{"formula": "Co3NiF4Br4", "sg": "Cm", "xc": "rVV10", "volume [A^3/atom]": 18.8}
{"formula": "A15 Nb", "xc": "MS-B86bl", "volume [A^3/atom]": 18.3, "expt.": "Nb (Im-3m): volume = 18.07 Å³/atom (diffraction)"}
{"formula": "ordered LiGaSe1.5Te0.5", "sg": "C2", "xc": "PBEsol", "volume [A^3/atom]": 24.4}
{"formula": "Zn", "sg": "Fm-3m", "xc": "PBEsol", "volume [A^3/atom]": 14.1, "expt.": "Zn (P63/mmc): volume = 15.21 Å³/atom (diffraction)"}
{"formula": "BaS2Se4Sr5", "sg": "Cm", "xc": "MACE-MPA-0+D3(BJ) (machine-learned potential)", "volume [A^3/atom]": 30.0}
{"formula": "Nb3Fe intermetallic", "sg": "C2/m", "xc": "r2SCAN", "remark": "doubtful", "volume [A^3/atom]": 16.4}
{"formula": "Rb2CaMgSb2", "sg": "P-4m2", "xc": "r2SCAN", "volume [A^3/atom]": 37.5}
{"formula": "strontium arsenide (SrAs2)", "sg": "P21/m", "xc": "HSEsol", "volume [A^3/atom]": 24.9}